Task: estimate the r2SCAN result for Al₂ZnSiP₄ [I-42m, No. 121] (on the lattice of ZnGa2SiP4).
Answer: lowest optical phonon at the zone centre (negative if imaginary) 123.9 cm⁻¹

Task: estimate the HSE06 result for AgPdH3 [P63/mmc].
Answer: energy of formation 0.12 eV per atom

Q: What does PBEsol give for MoTaSi₂P₂ [P4mm, No. 99] (remark: without LO-TO splitting)?
A: The top optical phonon is 484 cm⁻¹.

Q: What does MACE-MPA-0+D3(BJ) (machine-learned potential) give for TaS₂IBr [P-1, No. 2]?
A: The lowest optical phonon at the zone centre (negative if imaginary) is 60.39 cm⁻¹.

Q: What does HSE06+D3(BJ) give for InSbS3 [Cmc21] (on the lattice of InSbSe3)?
A: The calculated band gap is 1.05 eV.

Task: estimate the PBEsol result for MoZr₃Si₂ [Fmm2, No. 42].
Answer: resistivity at 300 K 40.4 μΩ cm

Task: estimate the HSE06+BSE result for BaTiF6 [Cmme] (on the lattice of BaZrF6).
Answer: binding energy of the lowest direct exciton 2.272 eV, energy of the lowest bright exciton 3.939 eV and refractive index at 589 nm with excitons 1.719

Q: What does r2SCAN give for Cu4Sn2Se3STe2 [P1]?
A: The shear modulus (Hill average) is 23.94 GPa, the Young's modulus (Hill average) is 63.23 GPa, the Poisson's ratio (Hill average) is 0.321, the longitudinal speed of sound in a polycrystal is 3.966 km/s, the transverse speed of sound in a polycrystal is 2.037 km/s and the elastic Debye temperature is 234.3 K.

Q: What does r2SCAN give for AlNbMn [P6₃/mmc, No. 194] (on the lattice of TiNbAl)?
A: The net moment is 0.92 μB per atom.

Q: What does r2SCAN give for TiHfPtSe6 [P312] (remark: doubtful)?
A: The mean electronic relative permittivity is 15.25 and the long-wavelength refractive index (mean over directions) is 3.905.

Task: estimate the r2SCAN result for BiSnIn₂Au [P3m1, No. 156].
Answer: lowest optical phonon at the zone centre (negative if imaginary) 45.42 cm⁻¹

Task: estimate the PBEsol result for Pb2Hg2STe3 [R3m].
Answer: volume 36.5 Å³ per atom

Task: estimate the LDA result for Sc₂O₂Se [P-3m1, No. 164].
Answer: mean electron mass 0.75 electron masses

Q: What does MS-PBEl give for MgGeAs₂ [I-42d, No. 122] (at 4.5 GPa)?
A: The volume is 23.5 Å³ per atom.

Task: estimate the MACE-MPA-0 (machine-learned potential) result for BaIr2Cu [R3m] (remark: without LO-TO splitting).
Answer: top optical phonon 192 cm⁻¹

Task: estimate the r2SCAN result for NbWAl [Imma].
Answer: lattice constant a 5.161 Å, lattice constant b 5.175 Å, lattice constant c 7.428 Å, density 10.17 g/cm³ and mean distance to the nearest neighbour 2.733 Å

Task: estimate the RS-DDH result for normal spinel Al₂MgO₄ (+2.4% uniaxial strain along [111]).
Answer: calculated smallest direct gap 8.534 eV

Q: What does vdW-DF2 give for Li2ZnSiS4 [I-42m]?
A: The mean electron mass is 0.27 electron masses.

Q: What does BEEF-vdW give for HfTi2GeC4 [P3m1] (remark: doubtful)?
A: The hole mass (harmonic mean over directions) is 1.618 m_e.

Task: estimate the r2SCAN result for Sr₂Ba₂P₂O [I4/mmm, No. 139] (-1% biaxial strain in the (001) plane).
Answer: energy relative to the unstrained cell 2.193 meV/atom and mean in-plane stress, positive in tension -1.257 GPa

Q: What does SevenNet-0 (machine-learned potential) give for CuY₂Ca [P4/mmm, No. 123]?
A: The bulk modulus is 39 GPa.

Task: estimate the r2SCAN+D3(BJ) result for Al₂SrO₄ [C2, No. 5] (remark: doubtful: it includes the strain energy of another functional's geometry).
Answer: energy of formation -3.34 eV per atom
Experiment gives Al2SrO4 (P21) a formation enthalpy of -2325 kJ/mol (298 K, Barin's thermochemical tables).

Q: What does PET-OMat-S (machine-learned potential) give for Al₄FeCr₃ [P4/mmm, No. 123] (remark: not the ground state)?
A: The elastic constant C44 is 113.4 GPa, the Poisson's ratio (Hill average) is 0.238, the longitudinal speed of sound in a polycrystal is 6.769 km/s, the transverse speed of sound in a polycrystal is 3.966 km/s and the elastic Debye temperature is 551.4 K.

Task: estimate the r2SCAN result for Mg₄CsPAs₂ [P4/mmm, No. 123] (-2% biaxial strain in the (100) plane).
Answer: volume 25.5 Å³ per atom

Task: estimate the PBEsol result for Cd2GaPN4 [Pmn21].
Answer: hole mass (harmonic mean over directions) 1.177 m_e, shear modulus (Hill average) 72.23 GPa, Young's modulus (Hill average) 189.2 GPa, Poisson's ratio (Hill average) 0.310 and longitudinal speed of sound in a polycrystal 6.361 km/s

Task: estimate the optB88-vdW result for VNO [I4₁md, No. 109].
Answer: volume 11.1 Å³ per atom

Q: What does PBEsol give for Co3Ge [I4/mmm]?
A: The net moment is 0.70 μB per atom.

Task: estimate the PBEsol result for ordered InBr₀.₇₅Cl₀.₂₅ [Cm, No. 8].
Answer: hole mass (harmonic mean over directions) 0.253 m_e, shear modulus (Hill average) 9.13 GPa, Young's modulus (Hill average) 23.93 GPa, highest zone-centre vibration of the computed cell 127.6 cm⁻¹, energy of mixing from InCl and InBr in the Cmcm structure 3.680 meV/atom and Poisson's ratio (Hill average) 0.311

Q: What does r2SCAN give for GaInAsSb [P2₁/m, No. 11]?
A: The energy of formation is -0.02 eV per atom.

Task: estimate the HSE06 result for tetragonal MoGe₂ (-0.8% uniaxial strain along [001]).
Answer: volume 14.8 Å³ per atom
When unstrained MoGe2 (Pnma) is measured, the volume is 15.65 Å³/atom (diffraction).

Task: estimate the PBEsol result for Sc₂GeSnO₆ [R3, No. 146].
Answer: mean electron mass 0.82 electron masses

Task: estimate the PET-OMat-S (machine-learned potential) result for Ti₃ScN₄ [Cmmm, No. 65].
Answer: volume 10.0 Å³ per atom